Simulation summary

Formula  Space group  System  Functional  Remark  Result  lab value
Pb₂STe  C2/m  -  PBE  -  harmonic mean of the directional hole effective masses 0.344 m0  -
Ge₂SSe  P2₁/m  +3% shear deformation between [100] and [010]  rev-vdW-DF2  -  calculated band gap 0.91 eV  unstrained Ge2SSe (alloy, Pnma): band gap = 1.28 eV (optical absorption)
KLaMn₂O₆  P4/mmm  FM ordering  PBEsol  doubtful  D(E) averaged from about 0.2 eV below to about 0.2 eV above EF 0.190 states/eV per atom; spin polarisation near the Fermi level 99.35 %  -
Li₆CdCl₈  Fm3̄m  -  PBE  -  min. optical phonon freq. at Γ (imag. as negative) 76.04 cm⁻¹; average electronic part of the relative permittivity 3.046; directionally averaged long-wavelength refractive index 1.745; double refraction (ne − no) 0.000  -
Mg2CdZnO4  P4/mmm  -0.5% biaxial strain in the (100) plane  PBE  -  E_strain 0.468 meV atom⁻¹; mean biaxial stress (tension positive) -1.177 GPa  -
SnPb₄SSe₄  I4mm  -  PBE0  -  calculated band gap 0.96 eV  -
K₄CuMnF₈  P4/mmm  -  PBE+U  -  ΔHf -2.78 eV per atom  -
In₂GaAlSb₄  Cm  -  SevenNet-0 (machine-learned potential)  -  volume per atom 33.3 Å3/atom  -
Lu₂Ga₂AlN₅  I4mm  -  MACE-MPA-0 (machine-learned potential)  -  volume per atom 11.3 Å3/atom  -
21R-carborundum  -  -  LDA  -  D(E) averaged from about 0.4 eV below to about 0.4 eV above EF 0.184 states/eV per atom  -
BaBrI  F4̄3m  at 2 gigapascals  PBEsol  -  volume per atom 38.7 Å3/atom  -
LaCuOS (lanthanum copper oxysulfide)  P4/nmm  -  PBE+U  -  harmonic mean of the directional hole effective masses 0.689 m0  -